Calculations on diamond cubic Si [Fd-3m] with DFT-HSE06 yield a calculated electronic band gap of 1.2 eV. In experiments on it, the band gap is 1.12 eV (diamond structure). Calculations on PbS2Sn(010) surface [Amm2] (thickness t = 6.1 Å) with GLLB-SC yield a calculated electronic band gap of 1.6 eV. Measurements on bulk PbS2Sn (Pnma) find an optical gap of 1.05 eV. Calculations on the (001) surface of Ni [Fm-3m] (10.4 Å film) with DFT-PBE yield a calculated electronic band gap of 0.0 eV. Experiment gives bulk Ni (Fm-3m) a band gap of 0 eV (a metal, no gap). With HSE06@PBE, we obtain for cubic BP(110) surface (thickness t = 20.9 Å) a calculated electronic band gap of 1.2 eV. Experimentally, bulk BP (F-43m) has a band gap of 2.2 eV (powder, optical spectroscopy).